DFT results

Er on Zr's site in Zr3SiO8 [I-42m] (site 2a at 0 0 0) was studied in r2SCAN with HSE06 band edges, where its 0–0 transition energy for electron capture starting from charge state 0 equals 4.93 eV, its lattice relaxation energy for electron capture by the 0 charge state equals 1.00 eV, its average phonon energy ⟨ħω⟩ for electron trapping at a defect of charge 0 equals 58 meV, its lower limit of the Huang-Rhys parameter for electron capture at q = 0 equals 17.2, its classical CC-diagram barrier to nonradiative electron trapping by a defect of charge 0 equals 3.89 eV and its peak emission energy Eem for electron capture at charge 0 (if radiative) equals 3.93 eV.
Experimentally, Fe3O4 (magnetite, Fd-3m) has a work function of 5.2 eV (approximate value). Within r2SCAN, the iron(II,III) oxide(101) surface [Imma] (top layer Fe, then 4 O) is found to have a work function φ of 5.1 eV.
the Ca2Ge3O8(110) surface [C2/m] (top layer O, then O and CaGe) was studied in r2SCAN, where its surface energy γ equals 1.0 J/m².
Si on B's site in Ba3Si2B6O16 [P-1] (site 2i at 0.32 0.76 0.3) was studied in DD-RSH-CAM, where its ε(+1/-1) − Ev equals 7.16 eV, its Ec − ε(+1/-1) equals 2.46 eV, its ε(-1/-3) − Ev equals 8.43 eV and its Ec − ε(-1/-3) equals 1.19 eV.
Sn2Te5 [C2/m] was studied in r2SCAN+rVV10, where its geometric thickness of one layer (without vdW radii) equals 3.07 Å, its d_interlayer (bulk) equals 5.91 Å and its distance of closest approach between atoms of different layers equals 3.40 Å.
the Sr2CdAs2(100) surface [Cmc21] (top layer Sr2CdAs2, then Sr2CdAs2, from the bulk band edges) was studied in HSE06, where its ionization potential equals 4.1 eV.
The (110) surface of ZnAl2O4 spinel [Fd-3m] (ending in half a plane of Al over O, from the bulk band edges) was studied in HSE06, where its ionization potential equals 7.4 eV.
Experimentally, BaYMn2O5 (P4/nmm) has a saturation moment per atom of 0.1056 μB (powder, magnetization). BaYMn2O5 [P4/mmm] was studied in r2SCAN+U, where its magnetic moment equals 0.0 Bohr magnetons per atom.
Within HSE06, the (101) surface of SrMnSbF [P4/nmm] (ending in Sr over MnF, from the bulk band edges) is found to have an electron affinity of 1.7 eV.
Within r2SCAN, a self-trapped electron in SrP2 [P21/c] (remark: no self-trapped carrier was found) is found to have a self-trapping energy of 0.00 eV.
The (110) surface of TmSb [Fm-3m] (ending in TmSb over TmSb) was studied in r2SCAN+rVV10, where its surface energy γ equals 1.4 J/m².
Within r2SCAN+U, the inverse trirutile Cr2WO6(001) surface [P42/mnm] (top layer CrO2, then WO2, from the bulk band edges) is found to have an ionization potential of 4.6 eV.